{"formula": "LuAlTa2O8", "sg": "Imm2", "xc": "HSE12", "calculated band gap [eV]": 4.91}
{"formula": "Ag5BiF8", "sg": "C2/m", "xc": "HSE12s+SOC", "calculated band gap [eV]": 3.69}
{"formula": "Mn2FeZn", "sg": "P4/mmm", "xc": "WC", "calculated band gap [eV]": 0.00}
{"formula": "CsMgZn3As3", "sg": "Pmm2", "xc": "HSE", "calculated band gap [eV]": 0.96}
{"formula": "Zn2SnS2Se", "sg": "P3m1", "xc": "HSEsol", "calculated band gap [eV]": 1.99}
{"formula": "Y3Al2InN6", "sg": "C2/m", "xc": "r²SCAN0", "calculated band gap [eV]": 3.09}
{"formula": "Ba2ZrNbO6", "sg": "Fm-3m", "case": "under 4 GPa", "xc": "HSEsol", "calculated band gap [eV]": 0.00}
{"formula": "Al2SnSe", "sg": "I-42d", "case": "+3% biaxial strain in the (110) plane, other dimensions held", "xc": "M08-SO", "calculated band gap [eV]": 2.89}
{"formula": "Mg2Sc3Ag", "sg": "P4/mmm", "xc": "optB88-vdW", "calculated band gap [eV]": 0.00}
{"formula": "Rb3InH6", "sg": "Fm-3m", "case": "fixed Rb3RhH6 cell", "xc": "HSE", "calculated band gap [eV]": 3.22}
{"formula": "La3AlO", "sg": "Pm-3m", "xc": "HISS", "calculated band gap [eV]": 0.00}
{"formula": "ordered Rb0.5K0.5O", "sg": "C2/c", "case": "+2.25% [001] uniaxial strain", "xc": "HSE", "calculated band gap [eV]": 3.64}
{"formula": "lithium orthotantalate", "sg": "I-42m", "xc": "r²SCAN", "calculated band gap [eV]": 5.99, "measured": "Li3TaO4 (alloy, Fm-3m): band gap 4.65 eV"}
{"formula": "ordered SrBr0.75Cl1.25", "sg": "Pm", "case": "[100], [010] shear strain component = +5.4%", "xc": "DSH", "calculated band gap [eV]": 8.04}
{"formula": "thortveitite-type scandium pyrogermanate", "sg": "C2/m", "xc": "GGA-PBEsol", "calculated band gap [eV]": 4.31}
{"formula": "V2WMo", "sg": "Fm-3m", "case": "at 3 GPa", "xc": "HSE", "calculated band gap [eV]": 0.00}